DFT results

ordered CaCd₀.₅Zn₁.₅Te₃ (space group P3m1) by LDA (VWN) => theoretical band gap 0.89 eV
Mg₂La₃In (space group Cmmm) by PBEsol (remark: doubtful: the average over energy may be far from the value at the Fermi level itself, and can even change the other way) => density of states within about 0.2 eV of the Fermi level 1.075 states/eV per atom
Co₄Al₅Si₃ (space group P4̄3m) by vdW-DF => energy of formation -0.34 eV/atom
Pd₂InHf (space group P4/mmm) by PBEsol (remark: without LO-TO splitting) => top optical phonon 165 cm-1
Cd₂In₂O₅ (space group R3m) by PBEsol => elastic constant C44 22.61 GPa, Poisson's ratio (Hill average) 0.405, longitudinal speed of sound in a polycrystal 4.973 km/s, transverse speed of sound in a polycrystal 1.986 km/s, elastic Debye temperature 274.0 K
Al₅N₂AsSb₂ (space group R3m) by HSE06 => energy of formation -0.29 eV/atom
BaSrSnS₄ (space group Ama2) by r2SCAN+SOC => hole mass (harmonic mean over directions) 0.771 m_e, energy of mixing from Sr2SnS4 and Ba2SnS4 in the Ama2 structure -2.835 meV/atom
ordered YSc₀.₅In₀.₅N₂ (space group Cmmm) by PET-MAD-S 1.6+D3(BJ) (machine-learned potential) => energy of formation -1.58 eV/atom
Mg5InZn (space group P4/mmm) by PBEsol => phonon-limited resistivity at 300 K 6.7 μΩ cm
LaPdZn2Al (space group Imm2) by HSEsol (remark: without LO-TO splitting) => top optical phonon 275 cm-1
Pb₃Si₂ (space group R3̄m) by r²SCAN => energy of formation 0.35 eV/atom
Mo2P3 (space group P-6m2), +2.25% biaxial strain in the (0001) plane, other dimensions held by PET-MAD-S 1.6 (machine-learned potential) (remark: without LO-TO splitting) => top optical phonon 524 cm-1
Cd₃PbS₄ (space group Pm3̄m) by LDA => transverse speed of sound in a polycrystal 2.333 km/s, elastic Debye temperature 282.5 K
ordered Al₀.₂₅Ga₀.₇₅P₀.₅As₀.₅ (space group P3m1), under 4 GPa pressure by r2SCAN+rVV10 => theoretical smallest direct gap 1.408 eV
CuIn2 (space group Fm-3m) by BEEF-vdW => density of states within about 0.2 eV of the Fermi level 0.373 states/eV per atom, mean Fermi velocity 12.20 10⁵ m/s
SrZn₃Ga (space group I4mm) by MACE-MPA-0 (machine-learned potential) => volume 21.0 Å³/atom
Mg2Zn3Al (space group R-3m) by PET-MAD-S 1.6 (machine-learned potential) => shear modulus (Hill average) 23.65 GPa, Young's modulus (Hill average) 63.08 GPa, elastic constant C11 99.98 GPa, elastic constant C12 44.36 GPa, elastic constant C13 45.86 GPa, elastic constant C33 95.90 GPa
AuCu₄In₂Sn (space group Pmm2) by PET-OMAD-S (machine-learned potential) => energy of formation 0.05 eV/atom
Al4AsSe3 (space group I4/mmm) by PBEsol => volume 19.1 Å³/atom
ZrO2 (space group Pca21) by SCAN+rVV10 => theoretical band gap 4.36 eV; vs measured: ZrO2 (P21/c): band gap = 5.5 eV
WB2 (space group R-3m) by LDA => energy of formation -0.38 eV/atom
Hf₄AsSnN₂ (space group P6̄m2), at the lattice parameters of Hf₄AuSnN₂ by PBEsol => phonon-limited resistivity at 300 K 27.2 μΩ cm
GaAlBAs₃ (space group Imm2) by PBEsol (remark: doubtful) => mean electronic relative permittivity 12.22, mean lattice thermal conductivity at 300 K 29.67 W/(m K), mean lattice thermal conductivity at 300 K with a single isotope of each element 30.36 W/(m K), long-wavelength refractive index (mean over directions) 3.496
HfCo2Ag (space group P4/mmm), on the lattice of HfCo2Cu by BEEF-vdW => lowest optical phonon at the zone centre (negative if imaginary) 128.4 cm⁻¹